Simulation summary

r2SCAN predicts that B2 RuZr (Pm3̄m) (pressure: 4 GPa) has a phonon-limited resistivity at 300 K of 6 μΩ cm.

SCAN gives TaNaN₂ (R3̄m) a volume of 12 Å³ per atom.

r2SCAN gives AlAg (P3m1) a volume of 17 Å³ per atom. Experimentally, AlAg (R-3m) has a volume of 17.18 Å³/atom (diffraction).

PET-OMAD-S (machine-learned potential) predicts that CdZn₃Se₄ (P4̄3m) has a transverse speed of sound in a polycrystal of 2.132 km/s and an elastic Debye temperature of 247.2 K.

WC predicts that boron nitride (BN) (F4̄3m) (pressure: 4 GPa) has a theoretical smallest direct gap of 8.893 eV. Experimentally, BN (hexagonal (h-BN), P63/mmc) has a smallest direct gap of 6.4 eV (film, 300 K, photocurrent spectroscopy).

LDA gives SnRhMgLi (F4̄3m) a volume of 16 Å³ per atom.

PET-MAD-S 1.6 (machine-learned potential) gives trinickel silicide (Ni₃Si) (Pm3̄m) (-1.6% strain applied along the [111] axis) a lowest optical phonon at the zone centre (negative if imaginary) of 208.3 cm⁻¹.

PBEsol predicts that AlBNSb (R3m) (on the lattice of AlBNAs) has a theoretical band gap of 0.0 eV.

r2SCAN gives rock-salt hafnium monocarbide (Fm3̄m) a density of states within about 0.4 eV of the Fermi level of 0.120 states/eV per atom.

PBEsol gives body-centered cubic niobium metal a volume of 17 Å³ per atom. When Nb (Im-3m) is measured, the volume is 18.07 Å³/atom (diffraction).

PBEsol predicts that Al₂CuTi (P3m1) (remark: doubtful) has a mean Fermi velocity of 2.649 10⁵ m/s.

PBEsol predicts that half-Heusler SnAuSc (F4̄3m) has a lowest optical phonon at the zone centre (negative if imaginary) of 153.1 cm⁻¹, a mean lattice thermal conductivity at 300 K of 11.24 W/(m K) and a mean lattice thermal conductivity at 300 K with a single isotope of each element of 11.35 W/(m K). Measurements on it find a thermal conductivity of 11 W/(m K) (polycrystal, 295 K, less the electrons' part, flash diffusivity with Dulong-Petit heat capacity).

AM05 predicts that rock-salt niobium(IV) carbide (under biaxial strain of +1.6% in the (111) plane, other dimensions fixed) has a resistivity times mean free path, ρλ (in the basal plane) of 7.368 10⁻¹⁶ Ω m², a resistivity times mean free path, ρλ (along c) of 7.082 10⁻¹⁶ Ω m², an energy relative to the unstrained cell of 12.51 meV/atom and a mean in-plane stress, positive in tension of 11.16 GPa.

PET-OMat-S (machine-learned potential) predicts that WMoGe (R3m) has an elastic constant C44 of 55.54 GPa, a Poisson's ratio (Hill average) of 0.326, a longitudinal speed of sound in a polycrystal of 4.493 km/s, a transverse speed of sound in a polycrystal of 2.281 km/s and an elastic Debye temperature of 302.0 K.

r2SCAN predicts that Al₂W₃Ti₃ (R32) has a density of states within about 0.2 eV of the Fermi level of 1.016 states/eV per atom, a shear modulus (Hill average) of 71.11 GPa, a Young's modulus (Hill average) of 188.6 GPa, an elastic constant C11 of 272.1 GPa, an elastic constant C12 of 131.8 GPa and an elastic constant C13 of 135.2 GPa.

EAM (force field) gives Al₂Mo₃Ti₃ (R32) (remark: without LO-TO splitting) a highest zone-center phonon of 360 cm⁻¹.

PET-OMAD-S (machine-learned potential) predicts that half-Heusler LiZnAs (F-43m) has a Poisson's ratio (Hill average) of 0.210, a longitudinal speed of sound in a polycrystal of 4.843 km/s, a transverse speed of sound in a polycrystal of 2.935 km/s and an elastic Debye temperature of 376.1 K.

PBEsol predicts that potassium tetrafluoroaurate(III) (KAuF₄) (I4/mcm) (remark: without LO-TO splitting) has a highest zone-center phonon of 587 cm⁻¹.

PBEsol gives CsCl-type caesium iodide (Pm3̄m) an elastic constant C44 of 7.19 GPa, a Poisson's ratio (Hill average) of 0.244, a longitudinal speed of sound in a polycrystal of 2.228 km/s, a transverse speed of sound in a polycrystal of 1.296 km/s and an elastic Debye temperature of 119.5 K. Experimentally, it has a C44 of 6.29 GPa (CsCl type, single crystal, 298 K), a Poisson's ratio of 0.258 (CsCl type, 298 K, Hill average of measured single-crystal constants, ultrasonic pulse), a longitudinal speed of sound of 2.225 km/s (CsCl type, 286 K, Hill average from single-crystal constants, ultrasonic pulse), a transverse speed of sound of 1.276 km/s (CsCl type, 286 K, Hill average from single-crystal constants, ultrasonic pulse) and a Debye temperature of 120 K (CsCl type, calorimetric).

LDA gives CdHf₂ (I4/mmm) a density of states within about 0.2 eV of the Fermi level of 0.686 states/eV per atom and a mean Fermi velocity of 3.716 10⁵ m/s.

PET-MAD-S 1.6 (machine-learned potential) gives ZnMgO₂ (P4/mmm) (+1.6% (110) biaxial strain) a volume of 10 Å³ per atom.

Stillinger-Weber (force field) predicts that zinc-blende ZnS (F4̄3m) has a volume of 20 Å³ per atom. As measured, it has a volume of 19.09 Å³/atom (diffraction).

PBEsol gives molybdenum monoarsenide (MoAs) (I4₁md) a theoretical band gap of 0.0 eV.

PBE0 predicts that Zn₂SeTe (P4̄m2) (+2% strain applied along the [001] axis) has a theoretical band gap of 2.3 eV. As measured, unstrained ZnSe0.5Te0.5 (alloy, F-43m) has a band gap of 2.3 eV.